Calculated properties

In2Al3N5 (R3m), 20 GPa / r²SCAN+D4 / V/N: 11 Å³ per atom
rhombohedral molybdenum disulfide / rVV10 / V/N: 18 Å³ per atom [measured: volume = 17.68 Å³/atom (diffraction)]
chalcostibite copper antimony disulfide, ε_[100] = +1.5%, uniaxial / r2SCAN / V/N: 21 Å³ per atom [measured: unstrained CuSbS2 (Pnma): volume = 20.70 Å³/atom (diffraction)]
Mg4SeTe3 (R3m) / SCAN+rVV10 / V/N: 31 Å³ per atom
LaPtGe2Al (I4mm) / SevenNet-l3i5 (machine-learned potential) / V/N: 21 Å³ per atom
LiRhAl2 (Fm-3m) / PBEsol / V/N: 13 Å³ per atom [measured: volume = 13.35 Å³/atom (diffraction)]
In3P2Sb (Imm2) / optB88-vdW / V/N: 30 Å³ per atom
LiAgCaPbBr6 (R3) / r2SCAN / V/N: 30 Å³ per atom
Sc6InGa2S3 (C2/m) / HSE06 / V/N: 20 Å³ per atom
titanium dioxide (TiO2) (Ibam) / r2SCAN / V/N: 18 Å³ per atom [measured: TiO2 (P42/mnm): volume = 10.38 Å³/atom (diffraction)]
GaBNP (Pmc21) / PET-MAD-S 1.6+D3(BJ) (machine-learned potential) / V/N: 12 Å³ per atom
Zr2N2Se (P63/mmc), (0001) plane strained biaxially by -1% / PET-OMAD-S+D3(BJ) (machine-learned potential) / V/N: 14 Å³ per atom
CaPtPb2O6 (Cmmm), ε_[100] = +3%, uniaxial / r2SCAN / V/N: 14 Å³ per atom
CaGe2Zn2 (I4/mmm) / PET-MAD-S 1.6 (machine-learned potential) / V/N: 19 Å³ per atom [measured: volume = 19.23 Å³/atom (diffraction)]
TaV2Mn (Immm) / LDA / V/N: 13 Å³ per atom
SiSn (P63mc), at 1 GPa / LAK / V/N: 28 Å³ per atom
Y3ScIr4 (P4/mmm) / vdW-DF3-opt2 / V/N: 19 Å³ per atom
SrCaN12 (F222) / rev-vdW-DF2 / V/N: 14 Å³ per atom
W3Mo5 (P4/mmm) / MACE-MPA-0 (machine-learned potential) / V/N: 16 Å³ per atom
beryllium oxide (BeO) (Pm-3n) / r²SCAN+rVV10 / V/N: 8 Å³ per atom [measured: BeO (P63mc): volume = 6.90 Å³/atom (diffraction)]
PtTe2 (P-3m1), +1% uniaxial strain along [11-20] / HSE06 / V/N: 25 Å³ per atom [measured: unstrained PtTe2 (P-3m1): volume = 24.43 Å³/atom (diffraction)]
AgIn2PSe2 (I-4m2), (001) plane strained biaxially by +1% / PET-MAD-S 1.6 (machine-learned potential) / V/N: 27 Å³ per atom
Ga2Al2N3As (Pmm2) / HSE06 / V/N: 13 Å³ per atom
Sc2IrPd (P4/mmm) / r2SCAN / V/N: 17 Å³ per atom